Simulation summary

r2SCAN gives SrCaSi2N4 (space group P21) a net magnetic moment μ of 0.00 μB per atom.
r2SCAN+rVV10 gives K$_{4}$CdP$_{2}$ (space group R$\bar{3}$m, rhombohedral) a density of 2.22 g/cc, an E$_{hull}$ (compound itself excluded from the hull) of -46 meV atom⁻¹ and an atomization energy per atom of 2.19 eV atom⁻¹.
In the lab, Cs3HgBr5 (Pnma) shows a volume of 40.47 Å³/atom (diffraction). r2SCAN+rVV10 predicts that Cs$_{3}$HgBr$_{5}$ (space group Pnma, orthorhombic) has a V/N of 39.9 Å³ per atom.
PBE predicts that Cs$_{2}$MnVBr$_{6}$ (space group Fm$\bar{3}$m, cubic) has a net magnetic moment μ of 0.00 μB per atom.
r2SCAN gives Li3Ni3In2 (space group I-42d) a density of 6.38 g/cc, an E$_{hull}$ (compound itself excluded from the hull) of 82 meV atom⁻¹, an atomization energy per atom of 3.09 eV atom⁻¹ and a DOS at E$_{F}$ of 0.47 per eV per atom.
r2SCAN+rVV10 predicts that ThNTe2 (space group Cmcm) has a V/N of 26.2 Å³ per atom.
HSE06 predicts that MgTi(BO$_{3}$)$_{2}$ (space group R$\bar{3}$, rhombohedral) has a formation energy per atom of -2.80 eV atom⁻¹.
HSE06 gives FeMoI$_{4}$Cl (space group C2/m, monoclinic) an E$_{g}$ (HSE06) of 2.70 eV.
r2SCAN+rVV10 gives Tl$_{2}$ZnSe$_{2}$ (space group C2/m, monoclinic) (ISPIN = 1) a V/N of 28.0 Å³ per atom.
When KScS2 (R-3m) is measured, the volume is 22.76 Å³/atom (292 K, diffraction). r2SCAN+rVV10 predicts that KScS$_{2}$ (space group R$\bar{3}$m, rhombohedral) has a V/N of 22.6 Å³ per atom.
HSE06 predicts that tetragonal PbTiO3 (space group P4mm) has a calculated E$_{g}$ (direct) of 3.98 eV.
an optimally tuned hybrid with spin-orbit coupling predicts that K3Cu3P2 (space group R-3m) has a calculated band gap of 2.32 eV.
r2SCAN gives CuAgZn$_{2}$ (space group Fm$\bar{3}$m, cubic) a density of 8.94 g/cc, an E$_{hull}$ (compound itself excluded from the hull) of 68 meV atom⁻¹, an atomization energy per atom of 2.45 eV atom⁻¹ and a DOS at E$_{F}$ of 0.23 per eV per atom.
PBE gives SmLuS$_{2}$F$_{2}$ (space group P6$_{3}$mc, hexagonal) a formation energy per atom of -2.94 eV atom⁻¹.
PBE gives LiLaAl$_{3}$ (space group I$\bar{4}$m2, tetragonal) a density of 3.50 g/cc, an E$_{hull}$ (compound itself excluded from the hull) of 29 meV atom⁻¹, an atomization energy per atom of 3.58 eV atom⁻¹ and a DOS at E$_{F}$ of 0.36 per eV per atom.
a study of an altermagnet's splitting in HSE06 (with r2SCAN's k-mesh correction) gives NaMoNF$_{3}$ (space group Cc, monoclinic) a HSE06 mean altermagnetic band splitting of 0.014 eV.
r2SCAN+U predicts that FeSO$_{5}$ (space group P$\bar{1}$, triclinic) has a density of 2.24 g/cc.
r2SCAN+U predicts that MgFe$_{4}$MoO$_{8}$ (space group C2/m, monoclinic) has a density of 5.07 g/cc and an E$_{hull}$ (compound itself excluded from the hull) of 11 meV atom⁻¹.
PBE predicts that MnFeGe3 (space group P3m1) has a density of 7.33 g/cc, an E$_{hull}$ (compound itself excluded from the hull) of 130 meV atom⁻¹, an atomization energy per atom of 3.98 eV atom⁻¹ and a DOS at E$_{F}$ of 0.71 per eV per atom.
HSE06 gives PtSc$_{2}$TcO$_{6}$ (space group Cmmm, orthorhombic) a calculated band gap of 1.54 eV.
r2SCAN predicts that KPbSb (space group P6$_{3}$/mmc, hexagonal) has a formation energy per atom of -0.35 eV atom⁻¹.
In the lab, PtBi2 (Pa-3) shows a density of 13.526 g/cm³ (pyrite, 298 K). r2SCAN+rVV10 gives pyrite-type PtBi$_{2}$ (space group Pa$\bar{3}$, cubic) a density of 13.34 g/cc, an E$_{hull}$ (compound itself excluded from the hull) of 7 meV atom⁻¹, an atomization energy per atom of 4.01 eV atom⁻¹ and a DOS at E$_{F}$ of 0.27 per eV per atom.
PBE predicts that CrO$_{2}$Cl$_{2}$ (space group Fmm2, orthorhombic) has a V/N of 33.0 Å³ per atom.
PBE predicts that TaRe$_{2}$B$_{6}$ (space group Cmcm, orthorhombic) has a modulus of rigidity of 252.3 GPa and an E of 595 GPa.